MgAs2O6 (space group P-31m) by HSE06 hybrid DFT -> theoretical band gap 5.46 eV
SnPb5C4Ge2 (space group P1) by HSE06 hybrid DFT -> theoretical band gap 0.00 eV
ordered Zr0.5Ti0.5Te2 (space group C2/m), uniaxial [100] strain of +2.4% by rVV10 -> theoretical band gap 0.00 eV
Sr2MnO3 (space group Immm) by AM05 -> theoretical band gap 0.00 eV
KIrS2 (space group R3m) by PBEsol+SOC -> theoretical band gap 1.12 eV
In2GaP3 (space group I-4m2), P = 8 GPa by GW (G0W0@r2SCAN) -> theoretical band gap 2.06 eV
cubic boron arsenide (space group F-43m), strained +5.4% in shear between [110] and [001] by M05-2X -> theoretical band gap 3.58 eV; vs experimental value: unstrained BAs (cubic (zinc blende), F-43m): band gap = 1.82 eV (single crystal, 300 K, UV-visible absorption)
SrCaNI (space group P-3m1) by HSE06 hybrid DFT -> theoretical band gap 3.00 eV
SrMgF4 (space group I41/a) by vdW-DF2 -> theoretical band gap 6.46 eV
CsK2Rb2F5 (space group C2/m) by r2SCAN50+SOC -> theoretical band gap 11.21 eV
chalcopyrite silver indium sulfide by B3PW91 -> theoretical band gap 1.75 eV; vs experimental value: band gap = 1.87 eV (300 K)
BaSrRuCdO6 (space group Cm) by v2-sregTM -> theoretical band gap 0.00 eV
Rb2CaCl2I2 (space group I4/mmm), P = 1.5 GPa by HSE06 hybrid DFT -> theoretical band gap 5.42 eV
double perovskite Ba2ScNbO6, P = 16 GPa by HSE06 hybrid DFT -> theoretical band gap 4.39 eV
CuAl7 (space group Pmmm), on the lattice of AgAl7 by HSE06 hybrid DFT -> theoretical band gap 0.00 eV
TiRhCuSn (space group F-43m) by HSE06 hybrid DFT -> theoretical band gap 0.28 eV
Nb3Mo5 (space group Fmmm) by HSEsol -> theoretical band gap 0.00 eV
HfSnPtSe6 (space group R3) by HSE12s -> theoretical band gap 1.34 eV
InGaNSb (space group Pmn21) by r2SCAN+SOC -> theoretical band gap 0.00 eV
LiSe (space group Immm) by HSE06 hybrid DFT -> theoretical band gap 0.00 eV
Zr3Cu (space group P4/mmm) by HSE06 hybrid DFT -> theoretical band gap 0.00 eV
Al5B2P2As5 (space group R3m) by mBEEF -> theoretical band gap 0.79 eV
ZrNi6Al (space group P4/mmm), biaxial ε∥ = -1.5%, (110) plane by HSE06 hybrid DFT -> theoretical band gap 0.00 eV
Cd3Mg3S5Te (space group P3m1) by DFT (PBEsol) -> theoretical band gap 0.18 eV